1. orthorhombic BeSiN2 (space group Pna21), B substituting for Be, 1 in 8: SCAN+rVV10 computed largest gap near EF 5.462 eV, computed gap between the highest occupied and lowest unoccupied levels 0.000 eV
2. monoclinic Ga6NP2As3 (space group C2), neutral V_As (site 3 of 3), 36-atom supercell: DFT-HSE06 computed largest gap near EF 0.202 eV, computed gap between the highest occupied and lowest unoccupied levels 0.000 eV
3. orthorhombic YSc2In3N6 (space group Pmm2), As_N (site 3 of 6), 1 out of 12: DFT-HSE06 computed largest gap near EF 1.146 eV, computed gap between the highest occupied and lowest unoccupied levels 1.146 eV
4. tetragonal ordered ZnS0.5Se0.25Te0.25 (space group P-4m2), neutral V_S, 32-atom supercell: DFT-HSE06 computed largest gap near EF 2.111 eV, computed gap between the highest occupied and lowest unoccupied levels 2.111 eV
5. hexagonal La2O3 (space group P-3m1), Se substituting for O (6-fold site), 1 in 18: B1WC computed largest gap near EF 4.603 eV, computed gap between the highest occupied and lowest unoccupied levels 4.603 eV [experiment: undoped La2O3 (P-3m1): band gap 5.5 eV (optical edge)]
6. Zn3Si3WO12 (space group R3), Hg substituting for Zn, 1 in 6: DFT-HSE06 computed largest gap near EF 4.694 eV, computed gap between the highest occupied and lowest unoccupied levels 4.694 eV
7. Hf2Pt2S3Se5 (space group P3m1): r2SCAN0 computed largest gap near EF 1.580 eV, computed gap between the highest occupied and lowest unoccupied levels 1.580 eV
8. triclinic ordered MoS0.5Se0.75Te0.75 (space group P1), I_Te (site 2 of 3), 1 out of 6: HSE06+D3(BJ) computed largest gap near EF 1.014 eV, computed gap between the highest occupied and lowest unoccupied levels 0.000 eV
9. tetragonal ordered Mg0.5Zn0.5O (space group P4/nmm): RS-DDH computed largest gap near EF 4.733 eV, computed gap between the highest occupied and lowest unoccupied levels 4.733 eV [experiment: Mg0.5Zn0.5O (alloy): band gap 4.5 eV (film)]
10. triclinic ordered GaTe0.375Se0.125S0.5 (space group P1), neutral S_Te (site 3 of 3), 32-atom supercell: PBEsol+D3(BJ) computed largest gap near EF 0.506 eV, computed gap between the highest occupied and lowest unoccupied levels 0.506 eV
11. trigonal ordered Mg1.5Zn0.5SiO4 (space group P-3m1), In_Si, 1 out of 6: mTASK computed largest gap near EF 5.712 eV, computed gap between the highest occupied and lowest unoccupied levels 0.000 eV
12. orthorhombic ordered Ga0.75Al0.25As0.5Sb0.5 (space group Cmm2), B_Al, 1 out of 4: DFT-HSE06 computed largest gap near EF 0.802 eV, computed gap between the highest occupied and lowest unoccupied levels 0.802 eV